Within DFT (LDA), a substitutional Sb impurity at the P site (Sb$_\text{P}$) in a sheet of AgP$_{2}$S$_{6}$V (1 in 4) (remark: not the ground state; doubtful: it includes the strain energy of another functional's geometry) is found to have a substitutional energy of 1.54 eV.
A substitutional Cu impurity at the Mn site (Cu$_\text{Mn}$) in tetragonal manganese selenide (I$\bar{4}$m2) (1 in 16) was studied in DFT-PBEsol (remark: doubtful: the moment doesn't fit the electron count, so bands are partly filled on this k-mesh), where its total magnetization of the cell equals 4.224 μ_B and its maximum site-projected spin moment equals 3.996 μ_B.
Within EV93, triclinic Cu$_{3}$Mo$_{2}$O$_{9}$ (P$\bar{1}$) (remark: doubtful: the moment doesn't fit the electron count, so bands are partly filled on this k-mesh) is found to have a maximum site-projected spin moment of 0.559 μ_B. Measurements on Cu3Mo2O9 (monoclinic P2_1/m, P21/m) find an ordered moment of 0.5 μB (for Cu, 1.6 K, neutron powder diffraction).
Within r²SCAN+SOC, a (1 0 0) slab of tetragonal BiScZr (P4/nmm) (10.6 Å film) is found to have a WF of 3.70 eV.
Within DFT-HSE06, the (10-10) surface of LaNi2Ga (P63/mmc) (10.8 Å film) is found to have a calculated band gap of 0.00 eV.
Within DFT-PBEsol, a neutral Ag vacancy (V$_\text{Ag}$) in tetragonal Ag$_{2}$La$_{5}$Zn (I4/mcm) (32-atom cell, from the pure elements) is found to have a defect formation enthalpy ΔH$_{f}$ of 1.15 eV.
A neutral Mg antisite on the Fe site (Mg$_\text{Fe}$) in rhombohedral Fe$_{3}$Mg$_{2}$P (R$\bar{3}$m) (24-atom cell) was studied in PBEsol+DMFT (remark: not the ground state), where its max. long-lived d moment (PM state) equals 1.489 μ_B and its maximum short-time (τ = 0) d-shell moment equals 2.139 μ_B.
PuPt (Cmcm) was studied in DFT (LDA), where its average DOS within approximately ±0.2 eV of the Fermi level equals 3.839 states/eV per atom, its ⟨v$_{F}$⟩ equals 0.961 10⁵ m/s, its spin polarisation near the Fermi level equals 86.83 % and its maximum site-projected spin moment equals 4.762 μ_B.
A (1 0 1) slab of tetragonal Nb$_{5}$Te$_{4}$ (I4/m) (3.4 Å film) was studied in PET-OMat-S (machine-learned potential), where its specific surface energy equals 1.06 J/m^2.
A neutral Ag vacancy in ScZrIrAg (F-43m) (32-atom cell) was studied in MS-PBEl, where its average DOS within approximately ±0.4 eV of the Fermi level equals 0.717 states/eV per atom.
trigonal Pt$_{2}$SiSr (P3$_{2}$12) was studied in r²SCAN+SOC, where its average DOS within approximately ±0.4 eV of the Fermi level equals 0.362 states/eV per atom.
cubic perovskite BaMoO$_{3}$ (Pm$\bar{3}$m) was studied in DFT-r2SCAN, where its average DOS within approximately ±0.4 eV of the Fermi level equals 0.407 states/eV per atom.
VCu2 (P6/mmm) was studied in optB86b-vdW (remark: doubtful: it includes the strain energy of another functional's geometry), where its heat of formation equals 0.08 eV atom⁻¹.
Within DFT-HSE06, Ca4PtAu (P4/mmm) (remark: doubtful: it includes the strain energy of another functional's geometry) is found to have a heat of formation of -0.63 eV atom⁻¹.
A neutral Mo antisite on the Te site (Mo$_\text{Te}$) in monoclinic ordered MoS$_{1.5}$Te$_{0.5}$ (C2/m) (24-atom cell) was studied in rVV10, where its total magnetization of the cell equals 2 μ_B and its maximum site-projected spin moment equals 1.669 μ_B.
A (0 0 1) slab of tetragonal Al$_{4}$Cr (I4/m) (10.3 Å film) was studied in r²SCAN+SOC, where its calculated band gap equals 0.00 eV.
Within r²SCAN+SOC, a neutral Zr antisite on the Sc site (Zr$_\text{Sc}$) in cubic S$_{8}$Sc$_{6}$Zr (Fm$\bar{3}$m) (30-atom cell) is found to have an average DOS within approximately ±0.4 eV of the Fermi level of 0.487 states/eV per atom.
Within DFT-PBEsol, AlBNP (P3m1) is found to have a volume per atom of 11.5 Å³ per atom.
A substitutional P impurity at the S site (P$_\text{S}$) in trigonal PtSTe$_{3}$Ti (P3m1) (1 in 4) was studied in DFT-r2SCAN (remark: doubtful: it includes the strain energy of another functional's geometry), where its substitutional energy equals 1.29 eV.
Within DFT-PBEsol, a (11$\bar{2}$0) slab of trigonal CNNb$_{2}$ (P3m1) (6.2 Å film) is found to have an average DOS within approximately ±0.2 eV of the Fermi level of 0.517 states/eV per atom.
monoclinic Ag$_{6}$AuZn$_{2}$ (C2/m) was studied in DFT-HSE06 (remark: doubtful: it includes the strain energy of another functional's geometry), where its heat of formation equals -0.06 eV atom⁻¹.
Within DFT-PBEsol, a (10$\bar{1}$1) slab of hexagonal GeMn$_{3}$ (P6$_{3}$/mmc) (15.0 Å film) (remark: doubtful) is found to have a specific surface energy of 2.43 J/m^2.
Within DFT (LDA), cubic AgGaLaSc (F$\bar{4}$3m) is found to have an average DOS within approximately ±0.2 eV of the Fermi level of 1.103 states/eV per atom and a ⟨v$_{F}$⟩ of 1.897 10⁵ m/s.
A neutral Re-on-Se antisite (next to 3 Mo) in Mo3ReS4Se4 (Imm2) (24-atom cell) was studied in rVV10, where its average DOS within approximately ±0.4 eV of the Fermi level equals 0.510 states/eV per atom.
Within DFT (LDA), the (110) surface of TiCrIrZn (F-43m) (10.7 Å film) is found to have a WF of 4.89 eV.
A neutral Ga vacancy (V$_\text{Ga}$) (site 1 of 5) in monoclinic AlGa$_{5}$N$_{6}$ (Pm) (24-atom cell) was studied in DFT-r2SCAN, where its average nearest-neighbor outward relaxation at the defect site equals 0.191 angstrom and its largest displacement magnitude among host-lattice atoms equals 0.226 angstrom.
rhombohedral La$_{3}$MgZn$_{4}$ (R$\bar{3}$m) was studied in PET-OMat-S (machine-learned potential), where its C44 equals 18.07 GPa, its Poisson's ratio (Hill) equals 0.316, its longitudinal sound velocity v$_{l}$ (polycrystalline) equals 3.456 km s⁻¹, its transverse sound velocity v$_{t}$ of the polycrystalline aggregate equals 1.792 km s⁻¹ and its Θ$_{D}$ (elastic) equals 204.1 K.
Within N12-SX, a (0 0 1) slab of scheelite rubidium perrhenate (13.0 Å film) is found to have a calculated band gap of 6.02 eV.
Within HISS, a (1 0 0) slab of tetragonal P$_{2}$SrZn$_{2}$ (I4/mmm) (11.7 Å film) (remark: doubtful: it includes the strain energy of another functional's geometry) is found to have a specific surface energy of 0.91 J/m^2.
Within DFT-r2SCAN, a substitutional Zr impurity at the Hf site (Zr$_\text{Hf}$) in tetragonal HfN$_{2}$Sc (P4/mmm) (1 in 8) is found to have an average DOS within approximately ±0.4 eV of the Fermi level of 0.216 states/eV per atom.
A (1 1 0) slab of monoclinic Pd$_{8}$SbSe$_{2}$ (C2/m) (7.7 Å film) was studied in DFT-r2SCAN, where its specific surface energy equals 0.99 J/m^2.
Within optPBE-vdW, tetragonal AlAu$_{2}$Mg (I4/mmm) is found to have an average DOS within approximately ±0.4 eV of the Fermi level of 0.290 states/eV per atom.